Simulation summary

With r2SCAN, we obtain for rhombohedral Be2Mg2N2O (R-3m) a calculated density of 3.26 g/cm^3, an energy above the lowest-energy combination of other phases of 3 meV per atom and an atomisation energy per atom of 5.06 eV atom⁻¹. With r2SCAN, we obtain for orthorhombic Ag4BaHf (Pmma) a N(E_F) of 0.39 per eV per atom. With r2SCAN+U, we obtain for monoclinic InNiO3 (Cc) a calculated density of 6.59 g/cm^3, an energy above the lowest-energy combination of other phases of 110 meV per atom and a N(E_F) of 0.02 per eV per atom. Calculations on tetragonal Au2GeMoO6 (P-4) with r2SCAN yield a heat of formation of -1.29 eV atom⁻¹. Calculations on trigonal CoRu3 (P-3m1) (double counting: fixed, bands: pbesol, kelvin: 600) with PBEsol+DMFT at 600 K with a fixed double counting, paramagnetic yield a paramagnetic DMFT band gap of 0.0 eV, a mass renormalisation factor within DMFT of 1.90, a Sommerfeld constant per formula unit calculated within DMFT of 28.0 mJ/(mol K²), a largest persistent on-site moment along one axis in the paramagnetic DMFT solution of 0.93 Bohr magnetons and a maximum instantaneous local moment along a single axis (DMFT) of 1.68 Bohr magnetons. With r2SCAN, we obtain for ReRuOsIr (Amm2) a calculated density of 19.84 g/cm^3, an energy above the lowest-energy combination of other phases of 1 meV per atom, an atomisation energy per atom of 7.44 eV atom⁻¹ and a N(E_F) of 0.50 per eV per atom. With r2SCAN, we obtain for hexagonal Ba4Ir2O12Ti (P6_3mc) a heat of formation of -2.27 eV atom⁻¹. Calculations on tetragonal Ba4O12TaTi3(111) (P4/mmm) with r2SCAN yield a surface energy σ of 1.11 J/m^2. Calculations on rhombohedral Co2Te3 (R-3) with r2SCAN+rVV10 yield a calculated density of 8.02 g/cm^3, an energy above the lowest-energy combination of other phases of 29 meV per atom, an atomisation energy per atom of 3.64 eV atom⁻¹ and a N(E_F) of 0.26 per eV per atom. Calculations on tetragonal Ge3Ir4 (I4/mmm) with r2SCAN (remark: the magnetic order is undecided) yield a magnetic moment per atom of 0.19 Bohr magnetons per atom. With the learned potential PET-MAD, at its own relaxed structure and not DFT's, we obtain for tetragonal SnTi2Zn2 (P4/m) a V_0 (MLIP-relaxed structure) of 16.73 Å³ per atom, a MLIP formation energy (MLIP-relaxed structures) of -0.249 eV atom⁻¹ and a ML-potential decomposition energy (negative if stable, all structures relaxed with the same potential) of 98 meV per atom. With r2SCAN, we obtain for Al2MgO4 spinel an electronic dielectric permittivity ε_el (r2SCAN meta-GGA) of 2.90. When Al2MgO4 (Fd-3m) is measured, the electronic permittivity is 2.77 (300 K, infrared reflectance). Calculations on triclinic O5SiSnZn (P-1) with r2SCAN+rVV10 yield a theoretical E_g of 0.60 eV. Calculations on cubic AsY(110) (F-43m) with r2SCAN yield a valence band maximum below the vacuum level of 4.35 eV. With r2SCAN, we obtain for MnAuSi2 (P1) a calculated density of 9.31 g/cm^3, an energy above the lowest-energy combination of other phases of 81 meV per atom, an atomisation energy per atom of 4.12 eV atom⁻¹ and a N(E_F) of 0.12 per eV per atom. Calculations on triclinic BaRh2S6Si (P1) with r2SCAN yield a mean atomic volume of 21.9 Å³ per atom. With r2SCAN, we obtain for AlMo2N5 (P3m1) a heat of formation of -0.67 eV atom⁻¹. With r2SCAN, we obtain for hexagonal AsCo2Ga (P-6m2) a shear modulus μ of 60 GPa and a Young's modulus of 160 GPa. Calculations on orthorhombic Mg3O5Zr (Cmcm) with r2SCAN yield a calculated density of 4.51 g/cm^3, an energy above the lowest-energy combination of other phases of 67 meV per atom and an atomisation energy per atom of 5.94 eV atom⁻¹. Calculations on monoclinic CGa7 (C2/m) with r2SCAN yield a mean atomic volume of 18.1 Å³ per atom. With G₀W₀@HSE06 with spin-orbit coupling, we obtain for GeBi2Po2Te2 (R-3m) (start: HSE06) a classification margin from one-shot GW of 0.17 eV, an E_inv (G0W0, negative for inverted bands) of -0.22 eV and a lasting inversion energy from one-shot GW of -0.17 eV. With r2SCAN, we obtain for rhombohedral Co2NbW (R3m) a heat of formation of 0.00 eV atom⁻¹. Calculations on orthorhombic CuO3Si (Cmcm) (double counting: following, bands: pbesol, kelvin: 600) with PBEsol+DMFT at 600 K, paramagnetic yield a largest persistent on-site moment along one axis in the paramagnetic DMFT solution of 0.86 Bohr magnetons and a maximum instantaneous local moment along a single axis (DMFT) of 0.94 Bohr magnetons. With r2SCAN, we obtain for tetragonal Al3AsLi2S4 (I-4m2) a mean atomic volume of 20.3 Å³ per atom. With r2SCAN, we obtain for rhombohedral LiMn2N3 (R-3m) a heat of formation of -0.36 eV atom⁻¹. Calculations on hexagonal Ga2Hf2N (P6_3/mmc) with r2SCAN yield a heat of formation of -0.72 eV atom⁻¹. With r2SCAN+U+rVV10, we obtain for MnF6 (P-1) a stabilisation energy of the lowest-energy order found (collinear or non-collinear) with respect to the candidate's own magnetic order of 0.0 meV per magnetic atom, a stabilisation energy of non-collinear magnetic order at fixed crystal structure of 0.0 meV per magnetic atom, a stabilisation energy of non-collinear magnetic order with respect to the lowest-energy collinear order of 0.0 meV per magnetic atom, an energy lowering from the most stable planar or collinear to a non-coplanar spin structure of 0.0 meV per magnetic atom, an E_FM − E_min (minimum over collinear and non-collinear orders) of 0.0 meV per magnetic atom and a net magnetization μ₀M with unconstrained spin directions of 0.14 T. Calculations on FeNb2O7 (P1) with r2SCAN+U+rVV10 yield a magnetic moment per atom of 0.00 Bohr magnetons per atom. With r2SCAN+rVV10, we obtain for TaNb2Se5 (P63/mmc) a maximum local magnetic moment of 0.38 Bohr magnetons, a net magnetization of 0.00 T, a modulus of the electron spin polarization P(E_F) of 0.00 % and a lowest energy among non-FM spin configurations, referenced to FM of -29 meV per magnetic atom. Calculations on monoclinic O4SeZr (P2_1/c) (NSP calculation) with r2SCAN+rVV10 yield a mean atomic volume of 15.2 Å³ per atom. Calculations on monoclinic BW6 (C2/m) with r2SCAN yield a mean atomic volume of 14.4 Å³ per atom. Calculations on monoclinic CrO6Pt2Ti (Pm) with r2SCAN+U yield a maximum local magnetic moment of 2.39 Bohr magnetons, a net magnetization of 0.00 T, a modulus of the electron spin polarization P(E_F) of 2 % and a lowest energy among non-FM spin configurations, referenced to FM of -14 meV per magnetic atom.